DFT results

r²SCAN gives Pb2SnZnSe4 [P4/mmm] (on the lattice of Pb2SnZnS4) a reflectivity R(λ = 589 nm) of 55.51 %, a n at 589 nm of 4.846, an Im(ñ) at 589 nm of 3.065, a n at 193 nm of 1.162 and an Im(ñ) at 193 nm of 1.796.

PET-OMat-S (machine-learned potential) predicts that CaZrN₂ [P4/nmm] has a VRH shear modulus G of 26.06 GPa, a Young's modulus (Voigt–Reuss–Hill average) of 72.54 GPa and an isotropic Poisson ratio (VRH) of 0.392.

PET-MAD-S 1.6+D3(BJ) (machine-learned potential) gives AgLi₂PSe₄ [I4̄2m] a compression modulus of 38 GPa.

PET-OMat-S (machine-learned potential) gives CrB-type MnB a mean atomic volume of 8 Å³/atom. As measured, MnB (Pnma) has a volume of 8.58 Å³/atom (diffraction).

r²SCAN predicts that monoclinic Cu₂SiS₃ (P = 5 GPa) has a directional harmonic mean hole mass ⟨1/m_h*⟩⁻¹ of 0.699 m₀.

r²SCANh gives IrAsTe [Pca2₁] (-2.25% uniaxial deformation along [010]) a strong optical absorption onset E_onset at 10 μm⁻¹ of 2.456 eV, a reflectivity R(λ = 589 nm) of 41.48 %, a n at 589 nm of 4.617, an Im(ñ) at 589 nm of 0.064, a n at 193 nm of 2.026 and an Im(ñ) at 193 nm of 2.858.

GGA-PBEsol predicts that Ti₅Cd₂ [C2/m] has a ΔH_f of 0.0 eV per atom.

rev-vdW-DF2 predicts that FeNiSe [P-3m1] has an average DOS within approximately ±0.2 eV of the Fermi level of 0.724 states/eV per atom, a spin polarization around the Fermi energy of -9.47 %, a maximum local spin moment of 2.426 μ_B, a magnetocrystalline anisotropy K per atom (K > 0 for an easy axis) of 0.002 meV per atom, a magnetocrystalline anisotropy constant K (K > 0 for an easy axis) of 0.023 MJ/m³ and a m_L (most magnetic element) of 0.049 μ_B.

PBEsol+SOC predicts that Ti₂CrIr₂NiIn₂ [P4̄m2] has a net magnetic moment μ of 0.1 μB per atom.

PET-MAD-S 1.6 (machine-learned potential) predicts that Ca₂Pd₆B [Fm3̄m] has a VRH shear modulus G of 42.45 GPa, a Young's modulus (Voigt–Reuss–Hill average) of 113.1 GPa, an elastic stiffness constant C11 of 167.6 GPa, an elastic stiffness constant C12 of 84.76 GPa, an elastic stiffness constant C44 of 43.13 GPa and an isotropic Poisson ratio (VRH) of 0.332.

r²SCAN predicts that Ir₃Fe₃Pd [Cmcm] (P = 3 GPa) has a unit-cell parameter a of 3.847 Å, a unit-cell parameter b of 25.26 Å, a unit cell dimension c of 3.868 Å, a theoretical density of 15.03 g/cm^3, a mean NN distance of 2.565 Å and a smallest first-neighbour distance of palladium of 2.581 Å.

optB88-vdW predicts that Pd₃CuSn₂Sb₆ [R3̄] has an average DOS within approximately ±0.4 eV of the Fermi level of 0.486 states/eV per atom.

EAM (force field) predicts that Pd₄Ag₅ [Immm] has a lowest zone-center optical phonon frequency (negative if imaginary) of 61.48 cm^-1.

GGA-PBEsol gives In₂S₃ [P2₁/m] a ⟨d⟩ from the In site to its 6 NNs of 2.666 Å.

r²SCAN predicts that Mg3ZnTi2Si2O12 [P1] (remark: doubtful) has a CBM effective mass of 3.65 m₀.

B1WC predicts that CaReF6 [R-3] (-0.8% uniaxial strain along [0001]) (remark: doubtful: the cell may not be fully relaxed) has a calculated bandgap of 3.5 eV.

LDA predicts that CdSnBe₂Te₄ [C2] has a mean atomic volume of 27 Å³/atom.

r²SCAN gives GaAlSTeSe [P1] (-1.5% biaxial strain in the (100) plane) a mean atomic volume of 26 Å³/atom.

r²SCAN gives Zn₂Al₃GaTe₈ [C2] a directional harmonic mean hole mass ⟨1/m_h*⟩⁻¹ of 0.321 m₀.

PBE0 gives BaCu2S2 [I4/mmm] a calculated bandgap of 1.6 eV. In experiments on BaCu2S2 (α, Pnma), the band gap is 2.3 eV.

LDA predicts that Ta2Zn2C [R-3m] (on the lattice of Ta2Au2C) has an average DOS within approximately ±0.2 eV of the Fermi level of 0.495 states/eV per atom.

r²SCAN predicts that Rb₂Na₃Br₅ [C2/m] (+1% uniaxial deformation along [001]) has a unit cell dimension c of 11.36 Å and a mean NN distance of 3.001 Å.

r²SCAN predicts that Ti₂FeIr₂PdZnGa [I2₁2₁2₁] (+2.4% axial strain along [100] at fixed cross-section) has an average DOS within approximately ±0.4 eV of the Fermi level of 0.458 states/eV per atom, a spin polarization around the Fermi energy of -9.80 % and a maximum local spin moment of 1.682 μ_B.

vdW-DF-cx gives InLaPd₂ [R3̄m] (remark: doubtful: it includes the strain energy of another functional's geometry) a ΔH_f of -0.8 eV per atom.

HSE gives CaLi₂SiTe₄ [I4̄2m] (remark: doubtful: it includes the strain energy of another functional's geometry) a ΔH_f of -0.9 eV per atom.

LDA gives Sn₃WTe₂S₂Se₄ [Pm] (lattice parameters set to Mo₃WTe₂S₂Se₄ values) a calculated bandgap of 0.0 eV.

vdW-DF2 gives RbNCO [R3m] (lattice parameters set to KNCO values) (remark: without LO-TO splitting) an ω_max(Γ) of 2199 cm^-1.

OFR2 predicts that Pt₂Si₃ [P6₃/mmc] (-0.5% uniaxial deformation along [112̄0]) has a reflectivity R(λ = 589 nm) of 46.76 %, a n at 589 nm of 2.939, an Im(ñ) at 589 nm of 2.562, a n at 193 nm of 2.100 and an Im(ñ) at 193 nm of 2.005.

SOGGA predicts that Cu₂SnSeS₂ [Cc] has a calculated bandgap of 0.0 eV.

rVV10 predicts that TiVPb₂S₈ [P3̄m1] has a lowest zone-center optical phonon frequency (negative if imaginary) of -151.3 cm^-1.

N12 predicts that CaLaPt₂Si₄ [Amm2] has a mean atomic volume of 18 Å³/atom.

PBEsol+SOC gives Eu₂CN₂O₂ [P3̄m1] a net magnetic moment μ of 1.7 μB per atom.